Computed values

In experiments on Mg3Rh (P63cm), the volume is 18.62 Å³/atom (diffraction). r2SCAN predicts that Mg3Rh [P63cm] has a volume of 18.4 Å³/atom.
r2SCAN gives Zr3Nb2GaSi3 [P63/mcm] a volume of 17.3 Å³/atom.
r2SCAN predicts that Rh3MgTe6 [No. 163] has a volume of 24.6 Å³/atom.
In experiments on Ni2Si (P63/mmc), the volume is 10.51 Å³/atom (diffraction). PBE predicts that Ni2Si [I4/mmm] has a volume of 11.0 Å³/atom.
r2SCAN predicts that Al3Sr [No. 63] has a volume of 23.9 Å³/atom.
r2SCAN gives NaLiAl2O4 [R-3m] a volume of 8.7 Å³/atom.
r2SCAN gives FeNdSi [No. 129] (spin polarization neglected) a volume of 19.1 Å³/atom.
r2SCAN gives Sn2Cu2U [No. 129] a volume of 20.6 Å³/atom.
r2SCAN predicts that NiLi2O3 [No. 12] has a volume of 7.9 Å³/atom.
rev-vdW-DF2 predicts that ThBe2Se4 [No. 21] has a volume of 21.9 Å³/atom.
r2SCAN predicts that Cu5TlSe3 [No. 123] has a volume of 17.9 Å³/atom.
r2SCAN gives Tb2Al3C3H2 [No. 160] a volume of 12.2 Å³/atom.
In experiments on ScSb (Fm-3m), the volume is 25.14 Å³/atom (diffraction). PBE predicts that rock-salt scandium antimonide has a volume of 25.5 Å³/atom.
r2SCAN gives Hf11CaRb2N16 [No. 164] a volume of 15.2 Å³/atom.
r2SCAN+rVV10 predicts that beryllium imide (BeNH) [No. 129] has a volume of 7.1 Å³/atom.
PBE gives Nb2Ta3Sb4 [No. 8] a volume of 21.4 Å³/atom.
r2SCAN+rVV10 gives OsLi2O5 [No. 5] a volume of 11.4 Å³/atom.
r2SCAN gives Pr3Pd6Ga2 [Immm] a volume of 20.1 Å³/atom.
HSE06+D3 gives Nb2TeSe2O13 [No. 5] a volume of 14.1 Å³/atom.
r2SCAN+rVV10 predicts that ThAuAs [P4/nmm] has a volume of 24.2 Å³/atom.
vdW-DF-cx gives TlIF4 [No. 83] a volume of 22.6 Å³/atom.
r2SCAN+rVV10 predicts that PbSb2F14 [No. 2] has a volume of 15.9 Å³/atom.
r2SCAN predicts that caesium lithium tungstate (CsLiWO4) [No. 9] has a volume of 20.6 Å³/atom.
r2SCAN+rVV10 gives BeCa2F6 [No. 15] a volume of 11.4 Å³/atom.
PBE gives AlPt2Ba2 [No. 71] a volume of 26.9 Å³/atom.
r2SCAN+rVV10 gives BiMg2I [No. 122] a volume of 36.8 Å³/atom.
r2SCAN gives Pt6PaB2 [No. 166] a volume of 15.4 Å³/atom.
PBEsol gives AlIr7 [No. 225] a volume of 14.0 Å³/atom.
In the lab, MgBa3Sb2O9 (P63/mmc) shows a volume of 14.21 Å³/atom (diffraction). r2SCAN gives 6H-perovskite MgBa3Sb2O9 a volume of 14.3 Å³/atom.
r2SCAN gives AuLa2 [No. 62] a volume of 30.6 Å³/atom.
r2SCAN gives ZnBaBr4 [No. 88] a volume of 32.9 Å³/atom.
r2SCAN gives K2B4N4S [No. 194] a volume of 17.1 Å³/atom.